Calculated properties

With DFT-HSE06, we obtain for the cesium lutetium chloride Cs3LuCl6 [R-3c, #167] a calculated energy gap of 6.44 eV.
Calculations on Tb3Mg11Ru2 [P-3m1] with DFT-r2SCAN (remark: 4f levels left out) yield a calculated energy gap of 0.00 eV.
Calculations on CsPd2Se2 [R-3m] with HSEsol yield a calculated energy gap of 1.49 eV.
Calculations on half-Heusler BiCoZr with DFT-r2SCAN yield a calculated energy gap of 1.14 eV.
With DFT-HSE06, we obtain for the vanadium molybdenum oxide V2MoO8 [P1, #1] a calculated energy gap of 4.17 eV.
Calculations on the strontium mercury oxide SrHgO2 [R-3m, #166] with DFT-HSE06 yield a calculated energy gap of 3.97 eV.
Calculations on PbScF5 [P4/nmm] with DFT-HSE06 yield a calculated energy gap of 6.61 eV.
With DFT-r2SCAN, we obtain for Cs2CoCl4 (caesium tetrachlorocobaltate) [Pnma, #62] a calculated energy gap of 2.20 eV.
Calculations on the cerium cobalt germanide Ce2CoGe6 [Amm2, #38] with DFT-r2SCAN yield a calculated energy gap of 0.00 eV.
With DFT-r2SCAN, we obtain for the lanthanum aluminum germanide La3Al2Ge2 [Immm, #71] a calculated energy gap of 0.00 eV.
With r2SCAN+rVV10, we obtain for Ba(OH)2·H2O [Cm, #8] a calculated energy gap of 5.03 eV.
With DFT-r2SCAN, we obtain for NbBi2 [I4/mcm] a calculated energy gap of 0.00 eV.
Calculations on the thallium mercury fluoride TlHgF3 [R3m, #160] with DFT-HSE06 yield a calculated energy gap of 3.92 eV.
Calculations on Sr3SnS [Pnma] with DFT-PBE yield a calculated energy gap of 0.00 eV.
Calculations on YPtSb [F-43m] (start: r²SCAN) with GW (G0W0@r2SCAN) yield a calculated energy gap of 0.61 eV. Experiment gives it a band gap of 0.16 eV (high-temperature resistivity).
Calculations on LuCd2NbO6 [R3] with DFT-HSE06 yield a calculated energy gap of 4.51 eV.
Calculations on VO(OH)2 (oxovanadium(IV) hydroxide) [Imm2, #44] with r2SCAN+U+rVV10 yield a calculated energy gap of 1.86 eV.
With DFT-r2SCAN, we obtain for the chromium rhenium oxide Cr2ReO6 [P-31m, #162] a calculated energy gap of 0.00 eV.
Calculations on sylvanite AuAgTe4 with r2SCAN+rVV10 yield a calculated energy gap of 0.00 eV. Measurements on it find a band gap of 0 eV (metallic, no gap).
With r2SCAN+U, we obtain for the cobalt aluminum chromium oxide Co3Al3Cr2O12 [R3, #146] a calculated energy gap of 2.11 eV.
With DFT-HSE06, we obtain for Au3SeBr [R3m, #160] a calculated energy gap of 3.02 eV.
With r2SCANh, we obtain for YOF (yttrium oxide fluoride) [P2_1/c, #14] (spin-restricted) a calculated energy gap of 6.45 eV. Experiment gives YOF (R-3m) a band gap of 7.2 eV (powder).
With DFT-r2SCAN, we obtain for the barium iron oxide Ba3Fe3O8 [P-3m1, #164] a calculated energy gap of 0.00 eV.
With r2SCAN+rVV10, we obtain for Li3ZnInGe2 [R3m] a calculated energy gap of 0.00 eV.